{"compound": "In₅PAs₄", "space_group": "R3m, rhombohedral", "method": "HSE06", "calculated minimum direct band gap [eV]": 0.535}
{"compound": "Ag2S", "space_group": "Cmcm", "system": "-1.5% uniaxial strain along [100]", "method": "PBEsol", "calculated minimum direct band gap [eV]": 0.928, "expt.": "unstrained Ag2S (monoclinic phase I (distorted anti-PbCl2 type), P21/c): band gap 0.9 eV (synchrotron IR transmission)"}
{"compound": "ZrGeO4", "space_group": "I-4m2", "system": "+1.5% biaxial strain in the (110) plane", "method": "HSEsol", "calculated minimum direct band gap [eV]": 5.070}
{"compound": "Au₂LiKS₂", "space_group": "Amm2, orthorhombic", "method": "HSE06@PBE", "calculated minimum direct band gap [eV]": 3.008}
{"compound": "zirconium titanate (ZrTiO₄)", "space_group": "P2/c, monoclinic", "system": "+2% biaxial strain in (010), no Poisson relaxation", "method": "HSE06", "calculated minimum direct band gap [eV]": 4.383, "expt.": "unstrained ZrTiO4 (alloy, Pbcn): band gap 3.65 eV (diffuse reflectance at room temperature)"}
{"compound": "InBN2", "space_group": "R3m", "method": "PBE", "calculated minimum direct band gap [eV]": 0.879}
{"compound": "ScAlN2", "space_group": "I41/amd", "method": "PBE", "calculated minimum direct band gap [eV]": 1.052}
{"compound": "AgHZnP₂O₇", "space_group": "P-1, triclinic", "system": "at the lattice parameters of NaHZnP₂O₇", "method": "HSE06@PBE", "calculated minimum direct band gap [eV]": 4.601}
{"compound": "Sr2HfSnO6", "space_group": "Fm-3m", "method": "PBE0@PBE", "calculated minimum direct band gap [eV]": 6.204}
{"compound": "AlIn₃N₄", "space_group": "Cm, monoclinic", "system": "+0.75% equibiaxial strain in (001)", "method": "HSE06@PBE", "calculated minimum direct band gap [eV]": 1.325}
{"compound": "GeBi2Sb2Te7", "space_group": "P3m1", "method": "HSE06@PBE", "remark": "doubtful: the step to a band edge, which was taken from another method's bands, may not hold here", "calculated minimum direct band gap [eV]": 0.454}
{"compound": "Ag₅LaBa₂S₆", "space_group": "C2/m, monoclinic", "system": "-1.2% equibiaxial strain in (001)", "method": "HSE06@PBE", "calculated minimum direct band gap [eV]": 2.522}